According to r2SCAN, the PdMg3 (11-20) surface (P63/mmc, No. 194) (11.5 Å thick) has an average nearest-neighbor distance of 2.660 Å, a distance between the top and bottom atomic planes of the slab of 9.468 Å and a shortest nearest-neighbor distance of 2.513 Å.
At the TPSSh level, a neutral vacant C site in SnSi6C (P1, No. 1) (32-atom host supercell) shows a calculated largest energy gap near the Fermi level of 0.414 eV and a calculated occupied-unoccupied gap of 0.414 eV.
At the r2SCAN level, Au5Cr3 (Cmmm, No. 65) (remark: not the ground state) shows a lattice parameter a of 7.402 Å, a b of 8.511 Å and a unit-cell parameter c of 4.334 Å.
According to HSE03, a neutral Pt-on-Cu antisite defect (site 1 of 3) in Cu5PtSc6 (Cmmm, No. 65) (36-atom host supercell) has a D(E) averaged from about 0.4 eV below to about 0.4 eV above EF of 0.544 states/eV per atom.
According to PET-OMAD-S+D3(BJ) (machine-learned potential), Ga2TeSe4 (C2/m, No. 12) has an enthalpy of formation of -0.39 eV atom⁻¹.
According to HSE06, W substituting for Zr in Zr2Al3 (Fdd2) (1 in 12) has a D(E) averaged from about 0.4 eV below to about 0.4 eV above EF of 0.326 states/eV per atom.
According to r2SCAN, an In-on-Mg substitution (site 2 of 2) in Zn3CdMg2Te6 (P1, No. 1) (1-in-4 replacement) has a lattice parameter a of 4.452 Å, a b of 7.285 Å, a unit-cell parameter c of 11.97 Å, an average nearest-neighbor distance at the 4-coordinate dopant site of 2.965 Å and a volume change per atom of 1.510 %.
At the PBEsol level, a neutral Al vacancy (next to 3 As and 1 Sb) in Al3AsSb2 (P63mc) (48-atom cell) (remark: doubtful: the moment doesn't fit the electron count, so bands are partly filled on this k-mesh) shows a total spin moment per cell of 0.777 Bohr magnetons and a maximum local spin moment of 0.099 Bohr magnetons.
According to PBEsol, Al5Cu3Ni2 (Cm, No. 8) has a cell volume per atom of 13.1 Å³ per atom.
According to HSE06, the In4ZnCa (110) surface (Cmcm, No. 63) (13.0 Å thick) (remark: doubtful: it includes the strain energy of another functional's geometry) has a surface formation energy of 0.53 J m-2.
At the r2SCAN level, Au substituting for Cd (next to 4 S) in Mg2Cd3S4Te (I-4m2) (1 in 15) shows a substitution energy of 2.76 eV.
According to r2SCAN, PdNb8 (I4/mmm, No. 139) has a lattice parameter a of 9.733 Å and a unit-cell parameter c of 3.356 Å.
At the r2SCAN level, V2UO6 (P-31m, No. 162) (remark: doubtful) shows a D(E) averaged from about 0.4 eV below to about 0.4 eV above EF of 0.601 states/eV per atom and a spin polarization around the Fermi energy of 98.27 %.
At the r2SCAN level, a neutral vacant Y site (next to 7 Au, 1 Sn and 6 Y) in SnAu5Y6 (Cmmm, No. 65) (36-atom host supercell) shows a D(E) averaged from about 0.4 eV below to about 0.4 eV above EF of 0.560 states/eV per atom.
At the SevenNet-0 (machine-learned potential) level, a Cl-on-O substitution (next to 2 Bi and 1 In) in BiInO4 (P2/c, No. 13) (1-in-16 replacement) shows a substitution energy of 1.06 eV.
According to PBEsol, In7Mg2Ba3 (R-3m, No. 166) has a lowest Γ-point phonon frequency excluding acoustic modes (imaginary reported as negative) of 49.58 cm⁻¹.
According to PBEsol, a thin film exposing the (001) face of Pt2Fe3 (approximately 9 Å thick, {100} in cubic notation) has a net magnetic moment μ of 1.91 Bohr magnetons per atom.
At the r2SCAN level, Rb4O8I3Cl (Imm2, No. 44) shows a cell volume per atom of 21.4 Å³ per atom.
According to rVV10, the MoCuO4-III (100) surface (P-1, No. 2) (13.9 Å thick) (remark: not the ground state) has a VBM depth below vacuum of 5.04 eV.
According to PBEsol, neutral N at an interstitial site in AlCuNi (I4mm, No. 107) (27-site supercell, all Δμ = 0 relative to the elemental phases) has an E_form of 0.91 eV.
According to HISS, ZnCd4O5 (R3m, No. 160) has a calculated minimum direct band gap of 1.828 eV and a hole effective mass (harmonic mean over directions) of 0.754 m0. In the lab, Cd0.8Zn0.2O (alloy, Fm-3m) shows an optical gap of 2.52 eV (film, Optical gap).
At the r2SCAN level, a neutral vacant S site (next to 1 Hg and 3 Zn) in Zn4HgS5 (I-4, No. 82) (30-site supercell, all Δμ = 0 relative to the elemental phases) shows an E_form of 2.40 eV.
According to LDA, the VTiO4 (001) surface (Pmma, No. 51) (9.4 Å thick) (remark: doubtful: it includes the strain energy of another functional's geometry) has a surface formation energy of 1.77 J m-2.
According to HSE06, the Mg3SSe2 (100) surface (Immm, No. 71) (3.8 Å thick) has an electron affinity of 3.13 eV.